Q: What does r²SCAN give for tetragonal V2CaAs2 (I4/mmm, tetragonal)?
A: The volume is 19.1 A^3/atom.

Task: estimate the r²SCAN result for Zr2MnB2 (P4/mbm).
Answer: volume 13.4 A^3/atom

Task: estimate the r²SCAN result for Tb2Co3Ga9 (Cmcm).
Answer: volume 15.4 A^3/atom

Q: What does r2SCAN+rVV10 give for orthorhombic zirconium diiodide (Pmn2_1, orthorhombic)?
A: The volume is 32.2 A^3/atom.
Measurements on it find a volume of 31.73 Å³/atom (diffraction).

Q: What does r2SCAN+U give for TlSr2MnO5 (P4/mmm)?
A: The volume is 13.8 A^3/atom.

Task: estimate the r2SCAN+rVV10 result for rhombohedral Pb2SrSb2 (R-3m, rhombohedral).
Answer: volume 34.5 A^3/atom

Task: estimate the r2SCAN+rVV10 result for triclinic Cd2LaCsCl8 (P-1, triclinic).
Answer: volume 30.5 A^3/atom

Task: estimate the r2SCAN+U result for Cs3UCl6 (P21/c).
Answer: volume 40.4 A^3/atom

Task: estimate the r2SCAN+rVV10 result for monoclinic Y6Ge2BiTe3 (C2/m, monoclinic).
Answer: volume 28.4 A^3/atom

Task: estimate the r²SCAN result for monoclinic Rh3Ni2V4 (C2/m, monoclinic).
Answer: volume 12.8 A^3/atom

Task: estimate the r²SCAN result for tetragonal Ni15MnSb4 (P4/mmm, tetragonal).
Answer: volume 12.3 A^3/atom

Task: estimate the r2SCAN+rVV10 result for SrPdSnSb (Cmcm).
Answer: volume 26.1 A^3/atom

Task: estimate the r²SCAN result for cubic In2PdNi (Fm-3m, cubic).
Answer: volume 16.4 A^3/atom

Task: estimate the r²SCAN result for tetragonal SnAuMg2La (I4mm, tetragonal).
Answer: volume 24.8 A^3/atom

Q: What does r²SCAN give for rhombohedral AuPd2La (R-3m, rhombohedral)?
A: The volume is 21.3 A^3/atom.

Q: What does r²SCAN give for NaHgAsO4 (Cmcm)?
A: The volume is 13.8 A^3/atom.

Task: estimate the r²SCAN result for tetragonal AlFe5Hf2B2 (P4/mbm, tetragonal).
Answer: volume 11.6 A^3/atom

Q: What does r²SCAN give for Ba2Ag6AuZn (C2/m)?
A: The volume is 25.3 A^3/atom.

Q: What does r²SCAN give for tetragonal Zn2Ni2La (I4/mmm, tetragonal)?
A: The volume is 16.9 A^3/atom.

Q: What does r²SCAN give for BaCaMg2Si2 (P-3m1)?
A: The volume is 26.1 A^3/atom.

Q: What does r²SCAN give for orthorhombic Ga6V5Hf (Cmmm, orthorhombic)?
A: The volume is 15.0 A^3/atom.

Q: What does r2SCAN+rVV10 give for Ba5P3H (P63/mcm)?
A: The volume is 30.4 A^3/atom.

Q: What does r²SCAN give for tetragonal ZrHf2MgN (P4/mmm, tetragonal)?
A: The volume is 17.9 A^3/atom.

Q: What does r²SCAN give for trigonal RhKCsF6 (P312, trigonal)?
A: The volume is 22.1 A^3/atom.